{"compound": "Tl3Br2I", "space_group": "P-6m2", "system": "under uniaxial strain of +0.5% in the [0001] direction", "method": "DFT-PBEsol", "strain-induced change in total energy [meV/atom]": 0.011, "uniaxial stress σ (positive in tension) [GPa]": 0.097}
{"compound": "Ti4AlC2Sn", "space_group": "P-6m2", "system": "under +4.5% shear between [11-20] and [0001]", "method": "DFT-PBEsol", "average nearest-neighbour interatomic distance [Å]": 2.278, "smallest first-neighbour distance of tin [Å]": 2.869, "longest Sn bond length in the first coordination shell [Å]": 3.091}
{"compound": "rhombohedral vanadium sesquioxide", "system": "under biaxial strain of -3% in the (10-10) plane", "method": "DFT-PBEsol", "mean density of states in a window of roughly ±0.2 eV centred on EF [states/eV per atom]": 0.411, "spin polarization around the Fermi energy [%]": 40.18, "largest local spin magnetic moment μ_spin [μB]": 0.986, "strain-induced change in total energy [meV/atom]": 21.14, "direction-averaged in-plane stress σip (positive for tension) [GPa]": -10.97, "measured": "unstrained V2O3 (R-3c): ordered moment = 1.2 μB (for V)"}
{"compound": "BiCoO2S", "space_group": "P4mm", "method": "MACE-MPA-0 (machine-learned potential)", "atomic volume [Å3/atom]": 16.0}
{"compound": "PtSeTe", "space_group": "P3m1", "system": "at p = 1 GPa", "method": "PBE+D3(BJ)", "atomic volume [Å3/atom]": 21.4}
{"compound": "TlPbBr3", "space_group": "Pm-3m", "system": "lattice parameters set to KPbBr3 values", "method": "SevenNet-l3i5 (machine-learned potential)", "bulk elastic modulus [GPa]": 18}
{"compound": "Hg3Sb", "space_group": "Pmmm", "system": "at p = 2 GPa", "method": "DFT-PBEsol", "mean density of states in a window of roughly ±0.2 eV centred on EF [states/eV per atom]": 0.422, "mean Fermi speed [10⁵ m/s]": 9.259}
{"compound": "HfSiO4", "space_group": "F-43m", "method": "rev-vdW-DF2", "VRH shear modulus G [GPa]": 21.02, "Young's modulus (Voigt–Reuss–Hill average) [GPa]": 59.22, "elastic stiffness coefficient c11 [GPa]": 126.5, "elastic stiffness coefficient c12 [GPa]": 98.51, "elastic stiffness coefficient c44 [GPa]": 27.64, "measured": "HfSiO4 (I41/amd): Young's modulus = 297 GPa (powder, nanoindentation)"}
{"compound": "Sc2InGaO6", "space_group": "P-3m1", "system": "(0001) in-plane biaxial strain of +1.6%, no out-of-plane cell relaxation", "method": "DFT-PBEsol", "average nearest-neighbour interatomic distance [Å]": 2.078, "smallest first-neighbour distance of oxygen [Å]": 1.971, "longest O bond length in the first coordination shell [Å]": 2.232}
{"compound": "BiSb3Se4Te2", "space_group": "Pm", "system": "(001) in-plane biaxial strain of +3%, no out-of-plane cell relaxation", "method": "PBE+D3(BJ)", "strain-induced change in total energy [meV/atom]": 15.03, "direction-averaged in-plane stress σip (positive for tension) [GPa]": 2.732}
{"compound": "NaYBi6", "space_group": "P4/mmm", "system": "under biaxial strain of -1% in the (001) plane", "method": "DFT-PBEsol", "atomic volume [Å3/atom]": 28.9}
{"compound": "GeSb2Se4", "space_group": "R3m", "method": "rVV10", "unit cell dimension a [Å]": 4.088, "unit cell dimension c [Å]": 39.54, "D_calc [g/cc]": 5.503, "average nearest-neighbour interatomic distance [Å]": 2.825}
{"compound": "Ta3Al5", "space_group": "Pmmm", "system": "under biaxial strain of +1% in the (001) plane", "method": "DFT-PBE", "mean density of states in a window of roughly ±0.2 eV centred on EF [states/eV per atom]": 0.530, "strain-induced change in total energy [meV/atom]": 2.182, "direction-averaged in-plane stress σip (positive for tension) [GPa]": 2.040}
{"compound": "VIrSi2", "space_group": "Pmc21", "system": "-1% biaxial strain in the (001) plane", "method": "PET-MAD-S 1.6 (machine-learned potential)", "strain-induced change in total energy [meV/atom]": 2.014, "direction-averaged in-plane stress σip (positive for tension) [GPa]": -1.967}
{"compound": "γ-tellurium dioxide", "system": "under biaxial strain of -0.75% in the (001) plane", "method": "HSE06@PBE", "calculated direct band gap [eV]": 4.374, "measured": "unstrained TeO2 (alpha-TeO2 (paratellurite), P41212): smallest direct gap = 3.79 eV (powder, diffuse reflectance spectroscopy)"}
{"compound": "Hg2PbSnS4", "space_group": "Cmmm", "method": "DFT-PBEsol", "mean density of states in a window of roughly ±0.2 eV centred on EF [states/eV per atom]": 0.244}
{"compound": "Ge5Si3", "space_group": "P3m1", "system": "+1% strain along the [11-20] axis, no transverse cell relaxation", "method": "Tersoff (force field)", "strain-induced change in total energy [meV/atom]": 1.099, "uniaxial stress σ (positive in tension) [GPa]": 1.614}
{"compound": "MgZnHf2O6", "space_group": "R3", "system": "+0.5% biaxial strain in the (11-20) plane", "method": "DFT-r2SCAN", "strain perpendicular to the (11-20) plane [%]": -0.399}
{"compound": "HfSi2O6", "space_group": "C2", "method": "DFT-PBE", "atomic volume [Å3/atom]": 15.3}
{"compound": "ScCu2", "space_group": "I4/mmm", "system": "under biaxial strain of +0.8% in the (001) plane", "method": "PET-MAD-S 1.6 (machine-learned potential)", "remark": "without LO-TO splitting", "highest optical phonon frequency at Γ [cm⁻¹]": 255}
{"compound": "Ta3VO10", "space_group": "Amm2", "system": "under biaxial strain of +2.25% in the (100) plane", "method": "PET-MAD-S 1.6 (machine-learned potential)", "strain-induced change in total energy [meV/atom]": 11.74, "direction-averaged in-plane stress σip (positive for tension) [GPa]": 4.960}
{"compound": "LiPdGa2", "space_group": "Fm-3m", "system": "+2.4% biaxial strain in the (001) plane", "method": "DFT-PBEsol", "D_calc [g/cc]": 7.324, "average nearest-neighbour interatomic distance [Å]": 2.652, "smallest first-neighbour distance of palladium [Å]": 2.652, "longest Pd bond length in the first coordination shell [Å]": 2.652, "strain perpendicular to the (001) plane [%]": -3.350}
{"compound": "Re2OsB2", "space_group": "P4/mbm", "method": "SevenNet-0 (machine-learned potential)", "atomic volume [Å3/atom]": 11.2}
{"compound": "fluorite MgF2", "space_group": "Fm-3m", "method": "DFT (LDA)", "atomic volume [Å3/atom]": 9.5, "measured": "MgF2 (P42/mnm): volume = 10.73 Å³/atom (diffraction)"}
{"compound": "InGa2PAs2", "space_group": "P3m1", "method": "DFT-r2SCAN", "atomic volume [Å3/atom]": 23.8}
{"compound": "TaMoCN", "space_group": "Cm", "system": "lattice parameters set to TaNbCN values", "method": "DFT-PBEsol", "average nearest-neighbour interatomic distance [Å]": 2.197, "average nearest-neighbor distance at the 6-coordinate Mo site [Å]": 2.229}
{"compound": "HfTi2Nb2N5", "space_group": "R3m", "system": "-3% uniaxial strain along [11-20], other dimensions held", "method": "SevenNet-0 (machine-learned potential)", "strain-induced change in total energy [meV/atom]": 12.14, "uniaxial stress σ (positive in tension) [GPa]": -12.50}
{"compound": "CsSrCl3 (cesium strontium chloride)", "space_group": "Cm", "system": "+1.5% strain along the [100] axis, no transverse cell relaxation", "method": "DFT-PBEsol", "average nearest-neighbour interatomic distance [Å]": 2.984, "smallest first-neighbour distance of cesium [Å]": 3.644}
{"compound": "Mo4FeCoB4", "space_group": "P4/m", "system": "-1% biaxial strain in the (110) plane", "method": "r²SCAN+rVV10", "mean density of states in a window of roughly ±0.2 eV centred on EF [states/eV per atom]": 0.492, "spin polarization around the Fermi energy [%]": -8.47, "largest local spin magnetic moment μ_spin [μB]": 2.260}
{"compound": "Ge2SbAlTe5", "space_group": "P3m1", "system": "at 0.5 GPa", "method": "DFT (LDA)", "calculated band-gap energy [eV]": 0.00}
{"compound": "LaB6", "space_group": "Pm-3m", "method": "WC", "atomic volume [Å3/atom]": 10.1, "measured": "volume = 10.26 Å³/atom (diffraction)"}
{"compound": "SrGe2SiS5", "space_group": "Cm", "method": "DFT-PBE", "E_f [eV atom⁻¹]": -0.61}